GeSb$_{2}$STe$_{3}$, sheet, uniaxial ε = -1.6% along the shortest lattice translation by r2SCAN (remark: doubtful) => electron affinity 4.00 eV
Ni$_{4}$TiSnO$_{8}$ (F$\bar{4}$3m) by RPBE (remark: not the ground state) => calculated band gap 0.57 eV
zinc-blende AlP by PBE+D3 => volume 20.5 Å³/atom
Ga2SeS (P-6m2) by vdW-DF2 => calculated band gap 0.94 eV
Ag$_{3}$CuSn$_{4}$ (P$\bar{3}$m1) by r2SCAN => density of states within about 0.2 eV of the Fermi level 0.367 states/eV per atom
Al2NP (R3m) by HSE06 => calculated smallest direct gap 0.310 eV
YInB$_{2}$N$_{4}$ (P2/m) by PET-MAD-S 1.6 (machine-learned potential) => lowest optical phonon at the zone centre (negative if imaginary) 86.49 cm⁻¹
IrCoAl$_{2}$ (Fm$\bar{3}$m), +1% [111] uniaxial strain by PBEsol => density of states within about 0.2 eV of the Fermi level 0.390 states/eV per atom, mean Fermi velocity 3.602 10⁵ m/s, energy relative to the unstrained cell 1.261 meV/atom, uniaxial stress, positive in tension 3.241 GPa
NaLiMn$_{3}$O$_{6}$ (C2), +3% [100] uniaxial strain by PBE+U => net magnetic moment 0.45 μB/atom
β-Si$_{3}$N$_{4}$ (P6$_{3}$/m) by PBE => mean electronic relative permittivity 4.247; vs observed: electronic permittivity = 4
TlAgNiF4 (I4mm), on the lattice of TlNaNiF4 by PBEsol => mean distance to the nearest neighbour 2.132 Å, mean distance from the Ag site to its 9 nearest neighbours 2.703 Å
LiCs2SbI6 (Fm-3m, cubic), +1.5% biaxial strain in the (001) plane by r2SCAN => volume 44.1 Å³/atom
InAlN2 (R3m) by PBE => volume 13.3 Å³/atom
CoAuAs$_{4}$ (C2/m) by WC => calculated band gap 0.00 eV
NbWReS$_{6}$, sheet, uniaxial strain of +1% in the sheet plane, transverse to the shortest primitive vector by HSE06@PBE => calculated smallest direct gap 1.865 eV
Ba$_{2}$TiSnO$_{6}$ (P4/mmm) by PBE (remark: doubtful) => hole mass (harmonic mean over directions) 1.293 m_e
BiSbSeTe$_{2}$, sheet by r2SCAN (remark: doubtful) => ionization energy 5.91 eV
Hf$_{2}$Zr$_{2}$C$_{3}$N (R$\bar{3}$m), -1.2% equibiaxial strain in (0001) by PET-OMat-S (machine-learned potential) => energy relative to the unstrained cell 5.746 meV/atom, mean in-plane stress, positive in tension -6.117 GPa
Ga$_{3}$As$_{2}$Bi (I$\bar{4}$m2) by PBE => elastic constant C44 33.82 GPa, Poisson's ratio (Hill average) 0.260, longitudinal speed of sound in a polycrystal 3.850 km/s, transverse speed of sound in a polycrystal 2.192 km/s, elastic Debye temperature 242.4 K
YScAl2O6 (P-3m1), +1.2% biaxial strain in the (10-10) plane by HSE06 => calculated band gap 5.58 eV
NbSe$_{2}$, sheet, +1.5% in-plane biaxial strain by r2SCAN => work function 5.75 eV
Sb$_{2}$STe$_{2}$, sheet by PBEsol (remark: doubtful) => ionization energy 4.88 eV
Fe$_{3}$Co$_{2}$Pt (P$\bar{3}$m1) by PBEsol => volume 12.0 Å³/atom
PdNiGeSi (Pm), +4.5% equibiaxial strain in (001) by r2SCAN => volume 14.7 Å³/atom